| Compound | Space group | Method | Mean atomic volume [A^3/atom] | measured |
|---|---|---|---|---|
| Ti5O | C2/c | DFT-r2SCAN | 14.9 | - |
| Al$_{3}$InSb$_{4}$ | P-43m | r2SCAN+rVV10 | 30.4 | - |
| BC$_{3}$Lu$_{3}$ | Cmcm | r2SCAN+rVV10 | 13.7 | - |
| O$_{6}$ScY$_{3}$ | R-3 | DFT-r2SCAN | 14.1 | - |
| PrRu2Si2 | I4/mmm, #139 | DFT-r2SCAN | 17.5 | - |
| Pb2(SO4)F2 | C2/c | r2SCAN+rVV10 | 14.2 | volume 14.53 Å³/atom (diffraction) |
| Al$_{4}$Fe$_{3}$Mn$_{2}$ | P-3m1 | DFT-r2SCAN | 13.1 | - |
| AlB2-type B$_{2}$Mn | - | DFT-r2SCAN | 7.9 | volume 7.93 Å³/atom (diffraction) |